formula	symmetry	functional	result	experimental value
KLaMgTeO6	Pc	HSE06	calculated Eg (direct) 4.55 eV; calculated SOC-corrected band gap 4.53 eV	-
LiLuF4	I41/a	HSE06	calculated Eg (direct) 10.12 eV	band gap = 11.0 eV (scheelite)
chalcopyrite CuBS2	-	HSE06	calculated Eg (direct) 2.74 eV	band gap = 3.61 eV (powder, UV-Vis diffuse reflectance)
Cu2Mg7O9	I4/mmm	HSE06	calculated Eg (direct) 3.23 eV; density 4.34 g/cm^3; signed distance to the hull of all other phases (positive above) 38 meV per atom	-
CaHg2Cd2O4(OH)Cl	P6_3mc	HSE06+D3	calculated Eg (direct) 2.17 eV	-
CsRb5Mg5Br2Cl14	Cmc2_1	HSE06	calculated Eg (direct) 6.12 eV	-
Dion–Jacobson CsBa2Ta3O10	-	HSE06	calculated Eg (direct) 3.75 eV	-
MnSnO4	Cmmm	r2SCAN+U	calculated Eg (direct) 1.65 eV	-
Na2SbAsO6	Imma	HSE06	calculated Eg (direct) 3.24 eV	-
ScNiAs	F-43m	r2SCANh	calculated Eg (direct) 1.73 eV; calculated SOC-corrected band gap 0.88 eV; density 6.14 g/cm^3; signed distance to the hull of all other phases (positive above) -50 meV per atom	-
AsTeSe	C2/m	HSE06	calculated Eg (direct) 0.65 eV	-
CsK2Bi2Ta3O12	C2/m	r2SCAN	calculated Eg (direct) 3.67 eV	-